Benchmark for O3-NaTiO2 (R-3m)

Lattice constant c. Calculations give 16.61 Å with DFT-PBE, 16.36 Å with DFT-r2SCAN and 16.46 Å with DFT-PBEsol. Experiment gives 16.262 Å (295 K, powder diffraction), 16.26 Å (powder XRD) and 16.2 Å (CsCl2I type).

Lattice constant a. Calculations give 2.975 Å with DFT-r2SCAN, 2.955 Å with DFT-PBEsol and 2.995 Å with DFT-PBE. Measurements give 3.045 Å (295 K, powder diffraction) and 3.037 Å (powder XRD).